{"formula": "VNbS4", "sg": "Cmmm", "xc": "DFT-PBE", "volume [A^3/atom]": 19.2}
{"formula": "Ga6AlSb2As5", "sg": "Cm", "xc": "PBEsol+D3(BJ)", "volume [A^3/atom]": 24.1}
{"formula": "Ta4CN", "sg": "P31m", "xc": "SevenNet-0 (machine-learned potential)", "volume [A^3/atom]": 13.8}
{"formula": "AuYTe2", "sg": "R3m", "xc": "PW91", "volume [A^3/atom]": 36.4}
{"formula": "Li2CuAs", "sg": "Fm-3m", "xc": "r²SCAN+D3(BJ)", "volume [A^3/atom]": 12.9}
{"formula": "NbHfSiGe", "sg": "Pmmm", "case": "at 10 GPa", "xc": "DFT-PBEsol", "volume [A^3/atom]": 15.8}
{"formula": "TaNbN2", "sg": "Cm", "case": "+2.4% uniaxial strain along [001]", "xc": "PET-OMAD-S (machine-learned potential)", "volume [A^3/atom]": 11.4}
{"formula": "ordered Hf0.25Ti0.25Zr0.5O2", "sg": "I-42m", "case": "under uniaxial strain of +1.5% in the [001] direction", "xc": "PET-OMat-S (machine-learned potential)", "volume [A^3/atom]": 11.3}
{"formula": "Mo2ZrN3", "sg": "P63/mmc", "xc": "PET-MAD-S 1.6 (machine-learned potential)", "volume [A^3/atom]": 10.6}
{"formula": "Sn2C3Si3", "sg": "Cm", "case": "under uniaxial strain of +0.75% in the [001] direction", "xc": "PET-OMat-S (machine-learned potential)", "volume [A^3/atom]": 15.6}
{"formula": "SrPbCl4", "sg": "R-3m", "case": "under uniaxial strain of +1.5% in the [11-20] direction", "xc": "PET-MAD-S 1.6 (machine-learned potential)", "volume [A^3/atom]": 28.7}
{"formula": "ZnIn2Se4", "sg": "C2", "experiment": "ZnIn2Se4 (I-4): volume 26.60 Å³/atom (diffraction)", "xc": "DFT-PBEsol", "volume [A^3/atom]": 26.5}
{"formula": "TaWCo6", "sg": "P4/mmm", "case": "under uniaxial strain of -3.6% in the [110] direction", "xc": "DFT-PBE", "volume [A^3/atom]": 11.6}
{"formula": "Ag2CuSn", "sg": "Pmm2", "case": "biaxial ε∥ = -0.8%, (001) plane", "xc": "DFT-PBEsol", "volume [A^3/atom]": 16.7}
{"formula": "PbHgS2", "sg": "P3m1", "xc": "DFT-PBEsol", "volume [A^3/atom]": 29.6}
{"formula": "Pb2GaNbO6", "sg": "P4/mmm", "case": "+0.5% biaxial strain in the (100) plane", "xc": "MACE-MPA-0 (machine-learned potential)", "volume [A^3/atom]": 13.3}